Task: estimate the rev-vdW-DF2 result for PbZrNAs [P3m1] (at 4 GPa).
Answer: computed band gap 0.0 eV

Q: What does DFT-PBEsol give for ZnGe4S5 [No. 139] (6 GPa)?
A: The computed band gap is 0.0 eV.

As measured, unstrained Si3N4 (amorphous) has a band gap of 5.0 eV (stoichiometric).
Task: estimate the BLYP result for willemite-II silicon nitride [No. 220] (under biaxial strain of -1.5% in the (111) plane).
Answer: computed band gap 4.1 eV

Task: estimate the PBE0@PBE result for the calcium bismuth niobium oxide Ca2BiNbO6 [No. 25].
Answer: computed band gap 3.3 eV

Task: estimate the HSE06@PBE result for the cadmium mercury chloride CdHgCl4 [No. 12].
Answer: computed band gap 3.6 eV

Task: estimate the DFT-PBE result for LaYCr2O6 [R3] (+1% uniaxial strain along [0001]).
Answer: computed band gap 1.5 eV

Q: What does DFT-PBEsol give for LaYO3 [P3m1]?
A: The computed band gap is 4.0 eV.

Experimentally, In0.75Ga0.25P (P63mc) has a band gap of 1.6 eV (nanostructure, 10 K, photoluminescence assigned to band-to-band emission).
Task: estimate the DFT-PBE result for the indium gallium phosphide In3GaP4 [No. 215].
Answer: computed band gap 0.6 eV

Q: What does PBE+D3(BJ) give for Sn2S3Se [No. 44] (under biaxial strain of +1.5% in the (001) plane)?
A: The computed band gap is 0.6 eV.

Task: estimate the r2SCAN+D4 result for MgZn7S6Se2 [P3m1].
Answer: computed band gap 2.2 eV

Task: estimate the DFT-r2SCAN result for intermetallic WMo [No. 65] (under biaxial strain of -1% in the (001) plane).
Answer: computed band gap 0.0 eV

Q: What does PBE0@PBE give for the indium gallium aluminum sulfide In2GaAlS6 [No. 187]?
A: The computed band gap is 2.0 eV.